DFT (r2SCAN) run on intermetallic Pd5Sn (R32), neutral H interstitial (H_{i}), 24-atom cell finished: maximum host-atom displacement Δr_max = 0.077 Å
optB88-vdW run on intermetallic Pt4Ag5 (I4/mmm), neutral missing Pt atom (v_{Pt}), 27-atom cell finished: density of states N(E) averaged over approximately EF ± 0.4 eV = 0.645 states/eV per atom
HISS run on cobalt indium oxide (Co3In2O8) (C2/m), (110) facet, 4.9 Å film finished: computed VBM–CBM gap = 1.80 eV
HISS+SOC run on Sn2GeTe3Se (Cm) finished: cell volume per atom = 30.1 Å^3/atom
DFT (r2SCAN) run on Ru7Ni3 (P-6m2) finished: E_form = 0.08 eV/atom
DFT-PBEsol run on tantalum molybdenum carbide (Ta2Mo2C3) (C2/m), (001) facet, 5.2 Å film finished: density of states N(E) averaged over approximately EF ± 0.2 eV = 0.540 states/eV per atom
PET-OMat-S (machine-learned potential) run on vanadium tungsten oxide (V6WO12) (R-3) (remark: without LO-TO splitting) finished: highest-frequency Γ mode without LO–TO splitting = 785 cm-1
r2SCAN+rVV10 run on intermetallic TiCoAl2(11-20) surface (R-3m), 6.9 Å film (remark: doubtful: it includes the strain energy of another functional's geometry) finished: surface energy = 1.73 J m-2
DFT-PBEsol run on intermetallic Fe2Pt9Ag (P4/mmm), neutral missing Pt atom (v_{Pt}) (site 1 of 4), 48-atom cell, from the pure elements finished: energy of formation = 1.17 eV
hybrid DFT (HSE06) run on intermetallic Sc3Ru3ZnGa8 (R3m), middle pair finished: density of states N(E) averaged over approximately EF ± 0.4 eV = 0.293 states/eV per atom
DFT (r2SCAN) run on InAl2P2Sb(11-20) surface (P3m1), 8.1 Å film finished: computed VBM–CBM gap = 1.10 eV
DFT-PBEsol run on Zr4CN3 (P-1), neutral C antisite on the N site (C_{N}) (site 3 of 3), 32-atom cell finished: density of states N(E) averaged over approximately EF ± 0.4 eV = 0.274 states/eV per atom
MS-PBEl run on intermetallic PdAu2 (R-3m) finished: density of states N(E) averaged over approximately EF ± 0.2 eV = 0.448 states/eV per atom
rVV10 run on tin oxide (Sn3O4) (P21/c), Ru substituting for Sn (Ru_{Sn}) (3-fold site), 1 in 12 finished: computed largest gap near EF = 0.387 eV, computed HOMO-LUMO energy gap ΔEHL = 0.387 eV; vs measured: Sn3O4 (P21/c): band gap = 2.61 eV (nanostructure, diffuse reflectance)
hybrid DFT (HSE06) run on KAg2PSe4 (I-42m), Ge substituting for P (Ge_{P}), 1 in 4 finished: computed largest gap near EF = 1.097 eV, computed HOMO-LUMO energy gap ΔEHL = 0.000 eV
DD-RSH-CAM run on tin titanium oxide (SnTiO3) (P-1), Ga substituting for Sn (Ga_{Sn}), 1 in 6 finished: computed largest gap near EF = 2.561 eV, computed HOMO-LUMO energy gap ΔEHL = 2.561 eV, total magnetic moment per cell = 1 μ_B, largest atomic spin magnetic moment = 0.365 μ_B; vs measured: undoped SnTiO3 (R-3): band gap = 1.82 eV (powder, diffuse reflectance)
AM05 run on lithium barium tantalum oxide (LiBa3Ta2O9) (P-3m1), neutral B interstitial (B_{i}), 30-atom cell finished: density of states N(E) averaged over approximately EF ± 0.4 eV = 0.136 states/eV per atom
DFT (r2SCAN) run on strontium lanthanum copper arsenide (SrLaCu2As2) (P-3m1), (11-20) facet, 6.2 Å film finished: mean distance to the closest neighbouring atom = 2.630 Å, separation of the film's two opposite outermost atomic planes = 4.353 Å, smallest interatomic separation = 2.371 Å
rMGGAC run on calcium cadmium oxide (Ca2CdO3), (001)-cut slab, about 10 Å thick ({110} on the underlying cubic axes), with Sr for the outermost Ca finished: computed minimum direct energy gap = 1.765 eV
DFT-PBEsol run on scandium carbide (Sc2C) (R-3m), (11-20) facet, 13.2 Å film finished: density of states N(E) averaged over approximately EF ± 0.2 eV = 0.780 states/eV per atom
SOGGA11-X run on Mg2Cd2Zn2Se5S (C2) finished: computed VBM–CBM gap = 4.14 eV
PBEsol+D3(BJ) run on β-LiAlH4(001) surface, 13.0 Å film finished: IP = 6.46 eV
PBEsol+DMFT run on gamma′-TaCo3 finished: maximum long-time d-shell magnetic moment in the paramagnetic phase = 0.220 μ_B, maximum instantaneous local moment of a d shell = 1.440 μ_B
PBEsol+SOC run on intermetallic MoFe4(001) surface (I4/mmm), 14.5 Å film finished: work function = 3.97 eV
DFT (r2SCAN) run on NbV2Ga2 (C2/m), (001) surface, 4.8 Å film finished: magnetization M = 0.82 μ_B/atom
DFT-PBEsol run on intermetallic HfFeCo4 (F-43m), neutral Co antisite on the Hf site (Co_{Hf}), 24-atom cell, from the pure elements finished: energy of formation = 2.42 eV
optB88-vdW run on intermetallic Zr6VGa2(10-10) surface (P-62m), 19.6 Å film finished: work function = 3.86 eV
DFT (r2SCAN) run on zirconium ruthenium palladium silicide (Zr2Ru3PdSi3) (Amm2), neutral missing Zr atom (v_{Zr}), 36-atom cell finished: average nearest-neighbor outward relaxation at the defect site = -0.105 Å, maximum host-atom displacement Δr_max = 0.442 Å
DFT (r2SCAN) run on Ta4Nb3VW4Mo4 (Amm2) finished: mean bond length at the V site for 8-fold coordination = 2.749 Å
DFT (r2SCAN) run on hafnium titanium silicide (HfTiSi) (P-62m), (10-10) facet, 6.0 Å film finished: work function = 3.94 eV
mTASK run on intermetallic AgAl3(010) surface (Pmmn), 6.0 Å film finished: work function = 4.13 eV
DFT (LDA) run on scandium manganese fluoride (ScMnF5) (C2/c), In substituting for Mn (In_{Mn}), 1 in 4 finished: computed largest gap near EF = 2.066 eV, computed HOMO-LUMO energy gap ΔEHL = 0.253 eV